Within DD-r2SCANH with spin-orbit coupling, zinc-blende CdS is found to have a calculated electronic band gap of 2.59 eV. Measurements on it find a band gap of 2.42 eV (sphalerite, 298 K).
Within r2SCAN, Ag2FeGeS4 (space group #31) is found to have a volume per atom of 21.4 Å³/atom.
Within DD-r2SCANH with spin-orbit coupling, BaAs2O6 (space group #162) is found to have a calculated electronic band gap of 6.99 eV.
Sb2Se2S (space group #166) was studied in rev-vdW-DF2, where its formation energy equals -0.28 eV atom⁻¹.
Ag2ZnBr2Cl2 (space group #31) was studied in r2SCAN+rVV10, where its ω_max(Γ) without LO-TO splitting equals 302 cm⁻¹, its position of the strongest Raman peak between 120 and 400 cm⁻¹ equals 191 cm⁻¹, its scattering efficiency S of the strongest band at Raman shifts from 120 to 400 cm⁻¹ equals 82.6 10⁻⁹ per cm and steradian, its Raman area ratio A_peak/A_total (strongest peak within 120–400 cm⁻¹ over full spectrum) equals 17 % and its total Raman scattering efficiency in the 120–400 cm⁻¹ range (excluding LO modes) equals 275.0 10⁻⁹ per cm and steradian.
Ca4ZnO5 (space group I4) was studied in r2SCAN, where its optical dielectric constant equals 3.78, its frequency of the lowest-lying optic mode at the zone centre equals 104 cm⁻¹, its highest zone-centre vibrational frequency including the LO shift equals 581 cm⁻¹ and its mean polar phonon frequency equals 145 cm⁻¹.
O3-type NaCrS2 (space group #166) was studied in Boltzmann equation in the hybrid HSE06, where its relative weight of the Wigner coherence term in κ_lat at 300 K (BTE with the HSE06 hybrid functional) equals 1.62 % and its HSE06 average phonon linewidth-to-frequency ratio at 300 K equals 1.2 %.
Within r2SCAN+rVV10, the lithium scandium oxide LiSc4O5 (space group #87) is found to have a G of 118 GPa and a tensile modulus of 291 GPa.
Within r2SCAN+rVV10, SrGeOSe2 (space group #19) is found to have a bulk modulus K of 27 GPa.
Within r2SCAN+rVV10, the zinc indium gallium oxide ZnInGaO4 (space group #160) is found to have a density of 6.45 g/cm³, an E_hull (compound itself excluded from the hull) of 24 meV per atom and a cohesion energy of 4.61 eV atom⁻¹. Measurements on ZnInGaO4 (R-3m) find a density of 6.1 g/cm³ (single crystal, epitaxial film, X-ray reflectivity).
the lanthanum nickel zinc silicide La2Ni4ZnSi3 (space group #115) was studied in linear response in r2SCAN, where its electron-phonon coupling parameter λel-ph equals 0.45.
Within r2SCAN, the (20-1) surface of CaAgZn (space group C2/m) is found to have a surface energy of 0.70 J/m².
Within HSE06, Hf3GeO8 (space group #121) is found to have a calculated electronic band gap of 6.38 eV.
Within r2SCAN, foordite SnNb2O6 is found to have a lattice thermal conductivity κa at 300 K from r2SCAN BTE calculations of 2.16 W/mK, a BTE-calculated b-direction phonon thermal conductivity κph at 300 K in r2SCAN of 2.34 W/mK, a c-axis lattice thermal conductivity at 300 K from the Boltzmann transport equation with r2SCAN of 2.86 W/mK, a phonon MFP at 50% of cumulative κL at 300 K from the Boltzmann transport equation with r2SCAN of 12.1 nm, an average LTC at 300 K excluding isotope scattering, from r2SCAN Boltzmann transport calculations of 2.46 W/mK and a four-phonon (4ph) share of scattering among the phonons responsible for heat transport at 300 K from the Peierls–Boltzmann equation in r2SCAN of 16.3 %.
Within r2SCAN, RbLaSe4 (space group P4/nbm) is found to have a r2SCAN high-frequency relative permittivity of 6.10.
CuGaTeS (space group #24) was studied in r2SCAN+rVV10, where its formation energy equals -0.45 eV atom⁻¹.
the Ba3As2P (21-32) surface (space group #189) was studied in r2SCAN+rVV10 (remark: may be polar), where its surface energy equals 0.76 J/m².
the B2 FeSi (110) surface (treated as non-magnetic) was studied in r2SCAN, where its WF equals 4.97 eV.
the barium gold oxide Ba3Au2O (space group #63) was studied in r2SCAN+rVV10, where its minimum plasma energy over polarizations equals 1.24 eV, its second-highest principal plasma energy divided by the highest equals 0.93, its solar absorptance of a flat surface equals 56 %, its daylight transmittance at a film thickness of 10 nm equals 79 %, its plasmonic figure of merit −ε′/ε″ at 633 nm equals 0.58 and its reflectance at 633 nm equals 36 %.
Within r2SCAN, the (11-22) surface plane of Mg-Mn-Sn compound MgMn6Sn6 (space group #191) (remark: perhaps lowered by a distortion) is found to have a surface energy of 0.90 J/m².
Mg2CdSeS2 (space group Cmc21) was studied in r2SCAN+rVV10, where its density equals 3.45 g/cm³, its E_hull (compound itself excluded from the hull) equals 59 meV per atom and its cohesion energy equals 3.62 eV atom⁻¹.
The (111) surface plane of Mo-Be compound MoBe (space group #63) was studied in r2SCAN, where its WF equals 4.81 eV.
Li2SrSiO4 (space group #121) was studied in TASK, where its excess of the minimum direct energy gap over Eg (DFT, TASK functional) equals 0.43 eV.
Within r2SCAN+U, Mg2CrO4 (space group Fd-3m) is found to have a magnetic moment of 0.00 Bohr magnetons per atom.
chalcopyrite AgGaSe2 was studied in r2SCAN+rVV10, where its lattice thermal conductivity κa at 300 K from r2SCAN BTE calculations equals 0.70 W/mK, its BTE-calculated b-direction phonon thermal conductivity κph at 300 K in r2SCAN equals 0.70 W/mK, its c-axis lattice thermal conductivity at 300 K from the Boltzmann transport equation with r2SCAN equals 0.61 W/mK, its phonon MFP at 50% of cumulative κL at 300 K from the Boltzmann transport equation with r2SCAN equals 4.1 nm, its average LTC at 300 K excluding isotope scattering, from r2SCAN Boltzmann transport calculations equals 0.67 W/mK and its four-phonon (4ph) share of scattering among the phonons responsible for heat transport at 300 K from the Peierls–Boltzmann equation in r2SCAN equals 33.4 %. Experimentally, it has a thermal conductivity of 1.1 W/(m K) (single crystal, in the basal plane) and a thermal conductivity of 1 W/(m K) (single crystal, along c).
the aluminum telluride Al2Te3 (space group #9) was studied in r2SCAN+rVV10, where its volume per atom equals 31.9 Å³/atom.
Within r2SCAN, the molybdenum nickel boride Mo3NiB3 (space group #63) is found to have a density of 8.78 g/cm³, an E_hull (compound itself excluded from the hull) of -3 meV per atom, a cohesion energy of 6.24 eV atom⁻¹ and a Fermi-level density of states of 0.35 per eV per atom.
the barium zinc nitride Ba2ZnN2 (space group #139) was studied in B3LYP, where its volume per atom equals 23.4 Å³/atom. Experimentally, Ba2ZnN2 (I4/mmm) has a volume of 22.51 Å³/atom (diffraction).
ZnMnO3 (space group R-3) was studied in r2SCAN with independent particles and HSE06's gap, where absorption reaches 1 per μm (remark: by direct transitions alone, 0.06 eV above the indirect gap), where its threshold energy hν for an absorption coefficient of 1 per micron equals 3.42 eV.
Within r2SCAN, the K2Zn3SiAs4 (010) surface (space group #21) (remark: may be polar) is found to have a surface energy of 0.71 J/m².
Within HSE06, the zinc indium aluminum sulfide ZnInAlS4 (space group #82) (temperature: 300) is found to have a κL along c at 300 K (HSE06, phonon BTE) of 12.03 W/mK.
Within linear response in r2SCAN, Ti3PN (space group #63) is found to have an electron-phonon coupling parameter λel-ph of 0.28.